Simulation summary

orthorhombic CsBiMo2O8 (space group Pccm) was studied in DFT-r2SCAN, where its calculated electronic band gap equals 2.81 eV.
rhombohedral Bi6TaO12 (space group R-3) was studied in DFT-r2SCAN, where its shear modulus equals 31 GPa and its modulus of elasticity equals 81 GPa.
Within DFT-r2SCAN, the (001) surface plane of monoclinic CaSc2Te4 (space group P2/m) is found to have a surface energy σ of 0.46 J/m^2.
tetragonal KBaCu2Te4 (space group I4mm) was studied in DFT-PBEsol, where its E_form equals -0.69 eV atom⁻¹.
monoclinic Rb2TeO3 (space group C2/m) was studied in DFT-r2SCAN, where its volume equals 23.4 Å³/atom. In the lab, it shows a volume of 22.73 Å³/atom (diffraction).
tetragonal Sc2S (space group P4/nmm) was studied in r²SCAN, from the optical spectrum, where its Drude plasma frequency equals 2.87 eV.
Within r²SCAN+rVV10, the (101) surface plane of monoclinic MgSb4Se7 (space group C2/m) is found to have a surface energy σ of 0.36 J/m^2.
Within Boltzmann equation in r²SCAN+rVV10, with Li's mass set to 63.5, wurtz-stannite Li2CdSnS4 (temperature: 300, mass of: Li, mass: 63.5) is found to have a r2SCAN Boltzmann-transport lattice thermal conductivity κ_lat at room temperature, averaged over x, y and z, with the mass of one element artificially changed of 4.84 W/mK, a r2SCAN Boltzmann-transport lattice thermal conductivity κl along the best-conducting direction at room temperature after mass substitution on one element of 5.87 W/mK, a κ_lat along the lowest-conductivity axis (T = 300 K, BTE, r²SCAN, mass of one atomic species changed) of 3.37 W/mK, a ratio of maximum to minimum directional lattice thermal conductivity at room temperature from the Boltzmann transport equation with r2SCAN and an altered atomic mass for one element of 1.74, a mean phonon thermal conductivity of the isotopically pure crystal at room temperature from the Boltzmann transport equation in r2SCAN, with the mass of one element altered of 4.97 W/mK and a mean fractional linewidth ⟨Γ/ω⟩ at room temperature from the phonon BTE (r2SCAN, one element assigned a different mass) of 2.24 %.
Sr2Si5N8 (space group Cc) was studied in DFT-HSE06, where its calculated smallest direct gap equals 4.86 eV. Experimentally, Sr2Si5N8 (orthorhombic, Pmn21) has a band gap of 4.68 eV (powder, diffuse reflection spectroscopy).
Within DFT-r2SCAN, Na4IrO5 (space group I4) is found to have a maximum atomic magnetic moment μ_max of 1.03 μ_B, a magnetization of 0.00 T and a ferromagnetic stabilization energy relative to the lowest competing magnetic order of -25 meV per magnetic atom.
Within DFT-r2SCAN, SmCuIn2 (space group Cmcm) is found to have a fraction of the positive contribution to thermal expansion canceled by modes with negative Grüneisen parameters at room temperature (r2SCAN) of 0.00 % and a r2SCAN full-QHA average linear CTE at room temperature of 18.3 ×10⁻⁶ K⁻¹.
triclinic BaY2(SeO3)4 (space group P-1) was studied in r²SCANh (remark: without LO-TO splitting), where its ω_max(Γ) equals 897 cm-1.
Within HSE06, on the structure from r²SCAN, of the electrons alone, at long wavelengths, orthorhombic NaCuZrS3 (space group Pnma) is found to have a HSE06 birefringence of 0.619 and a HSE06 refractive index of 2.493.
Zn5TeSe4 (space group I-4) (temperature: 300) was studied in DFT-r2SCAN, where its lattice thermal conductivity κL in the c direction at room temperature from the phonon BTE with the r2SCAN functional equals 12.05 W/mK.
Within DFT-r2SCAN, orthorhombic Ba3Ag3Zn (space group Cmcm) is found to have a phonon-limited resistivity at room temperature along the most conductive direction (r2SCAN) of 118.23 uOhm cm, a ratio of the largest to the smallest principal resistivity calculated with r2SCAN of 1.77, a phonon-limited resistivity at 77 K from the Ziman formula (r2SCAN) of 33.07 uOhm cm, a phonon-limited temperature coefficient of resistivity α (r2SCAN, 300 K) of 0.338 % per K, a Drude scattering time τ at room temperature of 7.89 fs and a r2SCAN plasma frequency of 2.10 eV.
Within r²SCANh, of the electrons alone, at long wavelengths, LaTa3O9 (space group Pnma) is found to have a birefringence δ of 0.113 and a refractive index (RI) of 2.206.